- C6H6IP (P21/m): HISS CBM effective mass 1.26 mₑ
- AgBaGa3 (I4mm), shear strain of +3.38% between the [001] and [100] directions: AM05 calculated E_g 0.00 eV
- ordered Hf2IrAs0.75P0.25 (Cm): HSE06 calculated E_g 0.00 eV
- Mo3Ta3W2 (Imm2): r2SCAN lattice parameter a 3.202 Å, unit cell dimension b 4.567 Å, lattice constant c 18.09 Å, mass density 15.04 g/cm3, average nearest-neighbor distance 2.733 Å
- K2TiPoO6 (Fm-3m): PBEsol lowest ω_opt(Γ) (< 0 if imaginary) 62.64 1/cm
- InS (I4/mmm): TM calculated E_g 0.20 eV; vs experiment: InS (Pnnm): band gap 1.9 eV (single crystal, 300 K, optical measurements)
- BaLa2MgS5 (I4/mcm): PBEsol volume 24.0 Å³ per atom
- Cu2Mg3O5 (Immm): r2SCAN mass density 4.670 g/cm3, average nearest-neighbor distance 1.936 Å, lattice parameter a 2.883 Å, unit cell dimension b 3.687 Å, lattice constant c 18.73 Å, mean first-shell distance ⟨R⟩ for the Mg site 2.298 Å
- Rb2SeI6 (Fm-3m): PBEsol (remark: doubtful) average electronic part of the relative permittivity 7.446, n_avg (long-wavelength limit, mean over directions) 2.729
- AsCa2MgN (P4/mmm): HSE06 c44 67.35 GPa, Poisson's ratio ν_H in the Hill approximation 0.170, isotropic aggregate V_P 6.813 km s⁻¹, aggregate shear-wave velocity V_S 4.296 km s⁻¹, θ_D from the mean sound velocity 526.0 K
- Cd6S2SeTe3 (P3m1), [0001] axis strained uniaxially by +1%: SOGGA11-X calculated smallest valence-to-conduction band gap at the same k-point 2.467 eV
- AsHf4SSi2 (P-6m2): PBEsol (remark: doubtful) 589 nm refractive index 2.890, Im(ñ) at 589 nm 2.558
- AsBa4I5 (Immm): r2SCAN (remark: doubtful) CBM effective mass 0.51 mₑ
- CaCo2MgSi2 (P-3m1): PBEsol magnetization M 0.09 μ_B/atom
- GeKO (I4/mmm): LDA (remark: doubtful: it includes the strain energy of another functional's geometry) formation enthalpy -1.10 eV atom⁻¹
- ordered Cd0.125Hg0.375Mg0.5S0.25Se0.75 (Cm): rSCAN calculated smallest valence-to-conduction band gap at the same k-point 0.692 eV